- Cu₂GaAlTe₄ [I4̄]: WC harmonic mean of the directional hole effective masses 0.195 m_0
- TiSiC₂ [P4̄m2]: DFT-PBEsol elastic modulus C13 138.2 GPa, elastic modulus C33 300.3 GPa, elastic modulus C44 47.15 GPa, VRH Poisson's ratio 0.363, polycrystalline P-wave velocity 8.627 km s⁻¹, S-wave velocity of the polycrystalline material 4.005 km s⁻¹
- Mg₂ScIn [P4/mmm]: r2SCAN+SOC formation energy from the elements -0.31 eV atom⁻¹
- HgBe₄S₂Te₃ [R3m]: optB86b-vdW (remark: doubtful: it includes the strain energy of another functional's geometry) formation energy from the elements -0.45 eV atom⁻¹
- BeMg3Te2S2 [Cm]: v2-sregTM harmonic mean of the directional hole effective masses 0.639 m_0
- Ni₂AuAl [P4/mmm]: DFT-PBEsol formation energy from the elements -0.41 eV atom⁻¹
- Al (aluminum), shear strain of +2.25% between the [001] and [110] directions: TM DOS within ~0.2 eV of E_F 0.376 states/eV per atom, average v_F 14.51 10⁵ m/s, ħω_p (directional average) 12.17 eV, ρ_0λ averaged over transport directions 5.225 10⁻¹⁶ Ω m², strain energy E_s 1.331 meV/atom, τ 1.290 GPa [experiment: unstrained Al (Fm-3m): plasma energy = 14.9 eV, product of resistivity and mean free path = 7.6 10⁻¹⁶ Ω m² (single crystal, by Fuchs' model, residual resistivity against thickness)]
- Ti2PdN [R-3m]: PET-OMat-S (machine-learned potential) elastic modulus C44 58.40 GPa, VRH Poisson's ratio 0.297, polycrystalline P-wave velocity 6.393 km s⁻¹, S-wave velocity of the polycrystalline material 3.437 km s⁻¹, elastic-constant Debye temperature T_D 487.3 K
- NiPd [R-3m]: DFT-r2SCAN (remark: doubtful: the result may have an error that comes from the set-up or the analysis) lowest zone-centre optic mode frequency (negative when imaginary) -74.95 1/cm
- GeS₂ (germanium disulfide) [P4₂/mnm]: DFT (LDA) volume 19.0 Å3/atom [experiment: GeS2 (I-42d): volume = 22.88 Å³/atom (diffraction)]
- BaAu₂Ga₂ [I4/mmm]: mBEEF formation energy from the elements -0.72 eV atom⁻¹
- ScTeH [P6̄m2]: PET-OMat-S (machine-learned potential) volume 16.8 Å3/atom